{"formula": "Ga2AlN3", "sg": "P6_3mc, No. 186", "xc": "LDA", "calculated widest band gap in the vicinity of the Fermi level [eV]": 2.454, "calculated HOMO-LUMO energy gap ΔEHL [eV]": 2.454, "observed": "Ga2AlN3 (alloy, P63mc): band gap 4.09 eV (film, photoluminescence peak)"}
{"formula": "SiGe", "sg": "P-3m1, No. 164", "case": "with -1.2% equibiaxial strain applied parallel to (0001)", "xc": "r2SCAN", "calculated widest band gap in the vicinity of the Fermi level [eV]": 0.342, "calculated HOMO-LUMO energy gap ΔEHL [eV]": 0.342, "observed": "Si0.5Ge0.5 (alloy, amorphous): optical gap 1.45 eV (film, hydrogenated a-Si,Ge:H, about 50 at.% Ge, glow discharge, Tauc plot)"}
{"formula": "WMo3S3Se5", "sg": "P3m1, No. 156", "case": "As dopant on a S site (As_S) (site 3 of 3), on 1 of 9 sublattice sites", "xc": "PBE+D3(BJ)", "remark": "doubtful", "calculated widest band gap in the vicinity of the Fermi level [eV]": 0.419}
{"formula": "demicheleite-(Cl) (BiSCl)", "sg": "Pnma, No. 62", "case": "neutral Cl vacancy (V_Cl), simulation box of 24 atoms", "xc": "PBE+D4", "calculated widest band gap in the vicinity of the Fermi level [eV]": 1.233, "calculated HOMO-LUMO energy gap ΔEHL [eV]": 0.000, "observed": "undoped BiSCl (SbSI type, Pnma): band gap 1.89 eV"}
{"formula": "Sn4S7Se", "sg": "P3m1, No. 156", "case": "neutral S vacancy (V_S) (site 2 of 7), simulation box of 36 atoms", "xc": "r²SCAN+D3(BJ)", "calculated widest band gap in the vicinity of the Fermi level [eV]": 0.797, "calculated HOMO-LUMO energy gap ΔEHL [eV]": 0.797}
{"formula": "Al6Sb5As", "sg": "Pm, No. 6", "xc": "LDA", "calculated widest band gap in the vicinity of the Fermi level [eV]": 0.709, "calculated HOMO-LUMO energy gap ΔEHL [eV]": 0.709}
{"formula": "PbSnO2", "sg": "P4/nmm, No. 129", "case": "with +1.6% equibiaxial strain applied parallel to (001)", "xc": "rev-vdW-DF2", "calculated widest band gap in the vicinity of the Fermi level [eV]": 0.978, "calculated HOMO-LUMO energy gap ΔEHL [eV]": 0.978}
{"formula": "InB5N6", "sg": "Cm, No. 8", "case": "C dopant on a N site (C_N) (site 4 of 4), 16.7% C substitution", "xc": "rev-vdW-DF2", "calculated widest band gap in the vicinity of the Fermi level [eV]": 0.689, "calculated HOMO-LUMO energy gap ΔEHL [eV]": 0.000}